hR6-calcium disilicide / PET-MAD-S 1.6 (machine-learned potential) / volume: 21.9 Å³ per atom [measured: CaSi2 (P-3m1): volume 22.25 Å³/atom (diffraction)]